wurtz-kesterite Li2CoSnS4: calculated and measured properties

Volume: calculated: r2SCAN 21.21 Å³/atom; PBE 21.51 Å³/atom | measured: 21.15 Å³/atom (296 K, diffraction)
Band gap: calculated: PBE 0.68 eV; HSE06 3.03 eV; r2SCAN 1.53 eV | measured: 2.42 eV (monoclinic)
Density: calculated: r2SCAN 3.13 g/cm³; PBE 3.09 g/cm³ | measured: 3.139 g/cm³ (monoclinic, calculated from X-ray cell)